{"compound": "Cs2 O1", "space_group": "No. 62", "method": "r2SCAN+rVV10", "density [g/cm³]": 4.84, "energy above competing phases [meV/atom]": 36, "cohesive energy [eV/atom]": 2.63, "measured": "Cs2 O1 (R-3m): cohesive energy = 179 kcal/mol (298 K); Cs2 O1 (hexagonal, R-3m): density = 4.65 g/cm³ (298 K)"}
{"compound": "CrB-type YbSi", "method": "the Hubbard-I limit (on PBEsol, with multiplets scaled to measurement)", "f ion's valence in the Hubbard-I limit": 3, "energy to bring an electron from the filled bands into the f shell, in the Hubbard-I limit [eV]": 0.3}
{"compound": "La1 Mn1 O3", "space_group": "No. 14", "method": "r2SCAN+U fit to orders", "magnon bandwidth by the fit to orders [meV]": 229, "Curie-Weiss temperature by the fit to orders [K]": 858, "spin-wave stiffness by the fit to orders [meV Å²]": 238, "measured": "La1 Mn1 O3 (monoclinic): Curie-Weiss temperature = 50 K (Mn4+-free, annealed in CO2-Ar-H2, fit below structural transition, magnetic susceptibility)"}
{"compound": "F4 Sr1 Zn1", "space_group": "No. 88", "method": "r2SCAN+rVV10", "computed band gap [eV]": 5.9}
{"compound": "V2O5", "space_group": "C2/m", "method": "r2SCAN+rVV10", "density [g/cm³]": 3.40, "energy above competing phases [meV/atom]": 60, "cohesive energy [eV/atom]": 5.89, "measured": "V2O5 (orthorhombic, Pmmn): cohesive energy = 3802 kJ/mol (atomization energy at 0 K); V2O5 (rhombic, Pmmn): density = 3.357 g/cm³ (291 K)"}
{"compound": "F5 O1 V2", "space_group": "No. 5", "method": "r2SCAN+U", "formation energy [eV/atom]": -3.0}
{"compound": "C7 Th1", "space_group": "No. 164", "system": "no spin", "method": "r2SCAN+rVV10", "formation energy [eV/atom]": 0.0}
{"compound": "Ba1 Ce2 N5 V1", "space_group": "No. 71", "method": "r²SCAN", "volume [Å³/atom]": 14}
{"compound": "Mg1 Na1 P1", "space_group": "No. 189", "method": "r2SCAN+rVV10", "formation energy [eV/atom]": -0.7}
{"compound": "Mg(HSO4)2·2H2O", "space_group": "No. 2", "method": "r2SCAN+D3", "volume [Å³/atom]": 10}
{"compound": "AlTaO4", "space_group": "C2/m", "method": "GGA-PBE", "density [g/cm³]": 6.23, "energy above competing phases [meV/atom]": -30, "cohesive energy [eV/atom]": 6.94, "measured": "AlTaO4 (alumotantite, Pbcn): density = 7.47 g/cm³"}
{"compound": "F5 Mn2 O1", "space_group": "No. 1", "method": "r2SCAN+U", "magnetic moment [μB/atom]": 0.9}
{"compound": "Cs1 O1 Rb1", "space_group": "No. 11", "method": "AFQMC on cohesion (with the RPA's size correction)", "cohesive energy by AFQMC [eV per atom]": 2.51, "share of the cohesive energy that comes from correlation [%]": 66}
{"compound": "Mn5 P2 Se2", "space_group": "No. 49", "method": "r²SCAN", "volume [Å³/atom]": 21}
{"compound": "MoFeB3", "space_group": "Cmcm", "method": "r²SCAN", "bulk modulus [GPa]": 290}
{"compound": "F2 H1 Mn1 O1", "space_group": "No. 44", "method": "r2SCAN+U+rVV10", "computed least direct gap [eV]": 1.87}
{"compound": "Cu1 O4 Tc1", "space_group": "No. 146", "method": "r²SCAN", "magnetic moment [μB/atom]": 0.0}
{"compound": "La1 Pd1 Si1", "space_group": "No. 194", "method": "r²SCAN", "computed band gap [eV]": 0.0}
{"compound": "YCuZr2O6", "space_group": "R-3m", "method": "the learned potential PET-MAD, at its own relaxed structure and not DFT's", "volume, as a learned potential alone relaxes it [Å³ per atom]": 12.88, "formation energy, as a learned potential alone relaxes it [eV per atom]": -3.240, "energy above rivals, as a learned potential alone relaxes it [meV per atom]": 77}
{"compound": "low-temperature phase MnBi", "space_group": "P63/mmc", "system": "transition: Curie", "method": "PBE force theorem, Monte Carlo", "Curie temperature by the force theorem [K]": 619, "measured": "Curie temperature = 360 °C (pyrrhotite type, on heating; 340 C on cooling)"}
{"compound": "tetragonal Fe2As", "method": "r²SCAN", "volume [Å³/atom]": 13, "measured": "volume = 13.10 Å³/atom (diffraction)"}
{"compound": "Ca2 S4 Sn1 Sr1", "space_group": "No. 31", "system": "start: r²SCAN", "method": "G0W0@r2SCAN", "least direct gap by G0W0 from r2SCAN [eV]": 1.39, "excess of the least direct gap over the band gap by G0W0 from r2SCAN [eV]": 0.00}
{"compound": "Ba1 Cl6 Cs2 Eu1", "space_group": "No. 14", "method": "GGA-PBE", "formation energy [eV/atom]": -2.3}
{"compound": "Co1 Mn3 Ni3 Sn1", "space_group": "No. 25", "method": "GGA-PBE", "formation energy [eV/atom]": 0.0}